First-principles data

Experimentally, LiGaO2 (Pna21) has a volume of 10.75 Å³/atom (diffraction). With r2SCAN, we obtain for alpha-LiGaO2 a volume of 8.8 Å³ per atom. With r2SCAN, we obtain for the barium ruthenium oxide Ba2Ru3O10 (C2/m) a volume of 14.2 Å³ per atom. When Sr2CoWO6 (P21/c) is measured, the volume is 12.39 Å³/atom (diffraction). Calculations on the strontium cobalt tungsten oxide Sr2CoWO6 (C2/m) with r2SCAN+U yield a volume of 12.5 Å³ per atom. Calculations on the manganese rhenium oxide MnRe2O8 (C2/m) with r2SCAN+U+rVV10 yield a volume of 14.5 Å³ per atom. Measurements on CuCd2(PO4)2 (P-1) find a volume of 12.51 Å³/atom (295 K, diffraction). Calculations on CuCd2(PO4)2 (P-1) with r2SCAN yield a volume of 12.6 Å³ per atom. Experimentally, K2AgF4 (Cmce) has a volume of 17.95 Å³/atom (200 K, diffraction). Calculations on the potassium silver fluoride K2AgF4 (Cmce) with r2SCAN yield a volume of 17.6 Å³ per atom. Calculations on Ba2RuOF6 (Cc) with r2SCAN yield a volume of 15.5 Å³ per atom. In experiments on Na2WO4 (Fd-3m), the volume is 13.59 Å³/atom (298 K, diffraction). With r2SCAN, we obtain for Na2WO4 (Fd-3m) a volume of 13.4 Å³ per atom. Calculations on Mg4B6O12Se (I-43m) with r2SCAN yield a volume of 10.0 Å³ per atom. Calculations on the magnesium boride Mg2B25 (P-4n2) with r2SCAN yield a volume of 7.7 Å³ per atom. In the lab, In2Te3 (F-43m) shows a volume of 35.18 Å³/atom (diffraction). With r2SCAN+rVV10, we obtain for the indium telluride In2Te3 (Cc) a volume of 36.1 Å³ per atom. With r2SCAN+rVV10, we obtain for SrAg2SiSe3S (P1) a volume of 23.8 Å³ per atom.